{"compound": "lutetium bismuth oxide (LuBiO2)", "space_group": "R-3m, no. 166", "system": "neutral v_O defect, O-rich", "method": "r2SCAN", "formation energy [eV]": 4.5}
{"compound": "dipotassium disilicate", "space_group": "P21/c, no. 14", "method": "r2SCAN", "bulk modulus [GPa]": 42}
{"compound": "Cu4TeS", "space_group": "C2221", "method": "r2SCAN+rVV10", "net magnetic moment [μB per atom]": 0.0}
{"compound": "CaPbMgTeO6", "space_group": "P21", "method": "a hybrid's calculation of manganese's light (HSE06 ΔSCF on r2SCAN+U's structure, scaled to measurement)", "energy of Mn²⁺'s emission [eV]": 1.98}
{"compound": "B6 Ba3 Ca5 Li1 N12 Na1", "space_group": "Cm, no. 8", "method": "HSE06", "calculated band gap [eV]": 3.4}
{"compound": "GaAsSe", "space_group": "R-3m", "method": "r2SCAN", "shear modulus [GPa]": 15, "Young's modulus [GPa]": 36}
{"compound": "LaCu7In6O14", "space_group": "R-3", "method": "HSE06", "volume [Å³ per atom]": 14}
{"compound": "intermetallic Zr4Mn3Fe3Ni2", "space_group": "P63/mmc, no. 194", "method": "r2SCAN", "formation energy [eV per atom]": -0.2}
{"compound": "Zr5AgGa3", "space_group": "P63/mcm", "system": "(11-22) surface", "method": "r2SCAN", "surface energy [J/m²]": 1.7}
{"compound": "intermetallic Sr2Pd2Au15", "space_group": "R-3m, no. 166", "system": "(0001) surface plane", "method": "r2SCAN", "surface energy [J/m²]": 1.0}
{"compound": "boron antimonide", "space_group": "F-43m, no. 216", "method": "r2SCAN+rVV10", "volume [Å³ per atom]": 18}
{"compound": "Mo1 Nb2 O14 S2", "space_group": "R-3, no. 148", "system": "(0001) surface plane", "method": "r2SCAN+rVV10", "semilocal ionisation energy [eV]": 9.77, "semilocal electron affinity [eV]": 7.95}
{"compound": "Cu2 Ge1 Hg1 S3 Se1", "space_group": "Cm, no. 8", "method": "r2SCAN", "formation energy [eV per atom]": -0.4}
{"compound": "Bi1 Cu2 Sb1 Se4", "space_group": "Pmn21, no. 31", "method": "HSE06", "calculated band gap [eV]": 1.1}
{"compound": "B1 Bi2 Hf2 Hg1", "space_group": "C2/m, no. 12", "method": "PBEsol", "net magnetic moment [μB per atom]": 0.0}
{"compound": "chalcopyrite BeGeP2", "method": "the study of doping limits (r2SCAN+rVV10, against HSE06's band edges)", "p-type doping limit above the valence-band top [eV]": -0.17, "n-type doping limit below the conduction-band bottom [eV]": -0.21}
{"compound": "ThSb3N", "space_group": "P21/m", "method": "r2SCAN+rVV10", "shear modulus [GPa]": 29, "Young's modulus [GPa]": 73}
{"compound": "calcium magnesium sulfide (CaMg3S4)", "space_group": "R-3m, no. 166", "method": "r2SCAN", "binding energy of a hydrogen-like donor [meV]": 57.8, "orbital radius of a hydrogen-like donor [Å]": 8.7, "static permittivity that screens a point charge": 14.1}
{"compound": "Ni3Mo4O15", "space_group": "P-1", "method": "r2SCAN+U+rVV10", "bulk modulus [GPa]": 125}
{"compound": "potassium tungsten telluride (KW3Te3)", "space_group": "P63/m, no. 176", "system": "(12-30) surface plane", "method": "r2SCAN+rVV10", "surface energy [J/m²]": 0.3}
{"compound": "Ni2 O8 Si2 Ti1", "space_group": "P21/c, no. 14", "system": "element: Li", "method": "derived from the filling of voids (a learned potential's choice of filling)", "capacity on filling it with Li [mAh/g]": 38}
{"compound": "tungsten cobalt boride (W4CoB4)", "space_group": "C2/m, no. 12", "system": "(11-2) surface plane, no spin", "method": "r2SCAN", "surface energy [J/m²]": 3.1}
{"compound": "Lu5Se6S2", "space_group": "P4332", "method": "r2SCAN+rVV10", "net magnetic moment [μB per atom]": 0.0}
{"compound": "Ag1 F1 H1 I1", "space_group": "Cmc21, no. 36", "method": "r2SCAN+rVV10", "density [g/cm³]": 5.20, "energy above competing phases [meV/atom]": 23, "cohesive energy [eV/atom]": 2.91}
{"compound": "ZnV3O6", "space_group": "R3", "method": "r2SCAN", "largest atomic moment [μB]": 1.35, "magnetisation [T]": 0.59, "size of the spin polarisation at Fermi level [%]": 100, "lead of parallel spins over the best other order [meV per magnetic atom]": 20}
{"compound": "titanium tungsten nitride (Ti3W2N6)", "space_group": "R-3m, no. 166", "method": "r2SCAN+rVV10, harmonic", "lowest optical phonon at Γ (negative if imaginary) by r2SCAN [cm⁻¹]": 48, "highest phonon at Γ without the LO shift by r2SCAN [cm⁻¹]": 706, "lowest phonon among the waves that double the cell (negative if imaginary) by r2SCAN [cm⁻¹]": 6, "most imaginary phonon (negative, or 0 if there is none) by r2SCAN [cm⁻¹]": 0, "top of the phonon spectrum by r2SCAN [cm⁻¹]": 706, "mean phonon frequency by r2SCAN [cm⁻¹]": 390}
{"compound": "C1 Fe1 O6 Se1 Tl1", "space_group": "R3, no. 146", "method": "r2SCAN+U+rVV10", "volume [Å³ per atom]": 15}
{"compound": "barium zirconium oxide (Ba6ZrO8)", "space_group": "Fm-3m, no. 225", "method": "TASK", "calculated excess of the least direct gap over the band gap in TASK [eV]": 0.00}
{"compound": "potassium gold titanium telluride (K2Au2TiTe4)", "space_group": "I222, no. 23", "method": "r2SCAN+rVV10", "net magnetic moment [μB per atom]": 0.0}
{"compound": "Ni4GeAs", "space_group": "Pnma", "method": "r2SCAN", "bulk modulus [GPa]": 163}
{"compound": "strontium bismuth oxide (Sr2Bi3O6)", "space_group": "Amm2, no. 38", "method": "HSE06", "calculated least direct gap [eV]": 1.87, "calculated band gap with spin-orbit coupling [eV]": 1.77, "density [g/cm³]": 7.25, "energy above competing phases [meV/atom]": 24}
{"compound": "intermetallic MnPt4Ga2", "space_group": "Ibam, no. 72", "method": "r2SCAN", "density [g/cm³]": 15.21, "cohesive energy [eV/atom]": 5.08, "states at Fermi level [per eV per atom]": 0.29}